First-principles data

Task: estimate the r2SCAN result for CoNi2 [Cmcm].
Answer: energy relative to competing phases 13 meV per atom and density of states at the Fermi level 0.84 per eV per atom

Task: estimate the HSE06 result for skippenite (Bi2TeSe2).
Answer: calculated VBM–CBM gap 1.19 eV
Measurements on Bi2TeSe2 (alloy, R-3m) find a band gap of 0.25 eV (ARPES at 10-80 K).

Task: estimate the r2SCAN result for elpasolite-type K2LiFeF6.
Answer: fraction of the positive contribution to thermal expansion canceled by modes with negative Grüneisen parameters at room temperature (r2SCAN) 0.00 %

Q: What does r2SCAN give for Na8Li(CN2)3(N3)3 (01-12) [R3m]?
A: The surface energy is 0.43 J/m2.

Q: What does r2SCAN give for ZrBeSi [Pnma]?
A: The volume per atom is 14.3 Å3/atom.

Task: estimate the r2SCAN+rVV10 result for In7AlP8 [F-43m].
Answer: magnetic moment 0.00 μB per atom

Q: What does G0W0 with spin-orbit coupling give for BiMgCdAlTe2 [Imm2]?
A: The calculated VBM–CBM gap is 0.68 eV.

Q: What does PBEsol give for titanium phosphide [P6_3/mmc]?
A: The magnetic moment is 0.00 μB per atom.

Q: What does r2SCAN give for MgZn2-type Cu2Cd?
A: The formation energy from the elements is 0.00 eV atom⁻¹.
In the lab, Cu2Cd (MgZn2 type (C14), P63/mmc) shows a formation enthalpy of -6.4 kJ/mol (298 K).

Q: What does r2SCAN+rVV10 give for CdZnS2 [P-4m2]?
A: The volume per atom is 22.0 Å3/atom.

Task: estimate the r2SCAN result for monoclinic tungsten(VI) oxide [P2_1/c] (no spin).
Answer: formation energy from the elements -2.31 eV atom⁻¹
As measured, WO3 (P21/c) has a formation enthalpy of -2.186 eV/atom.

Task: estimate the HSE06 result for RuOsSi3 [Pbcn].
Answer: calculated VBM–CBM gap 1.17 eV

Q: What does r2SCAN give for Mg4Hg2CdGa (211) [I4/mcm]?
A: The surface energy is 0.67 J/m2.

Q: What does r2SCAN+rVV10 give for Rb6PdH2 [C2/m]?
A: The current spin polarisation (positive for majority spin) is 0.00 %, the rms Fermi velocity is 4.65 10⁵ m/s, the smallest unscreened plasma frequency for any polarisation direction is 1.76 eV, the ρ × λ is 57.5 10⁻¹⁶ Ω m², the ρλ figure of merit along the optimum axis is 39.0 10⁻¹⁶ Ω m² and the resistivity times electron mean free path along the axis where the product is largest is 77.7 10⁻¹⁶ Ω m².

Task: estimate the r2SCAN+U result for Tl4TiSnO6 [P-1].
Answer: elastic shear modulus 19 GPa and Young modulus 49 GPa

Task: estimate the HSE06 result for La2Pt2O7 [Fd-3m] (wavelength: 193).
Answer: n(193 nm, HSE06) 1.94 and optical birefringence at a wavelength of 193 nm based on the HSE06 electronic structure 0.000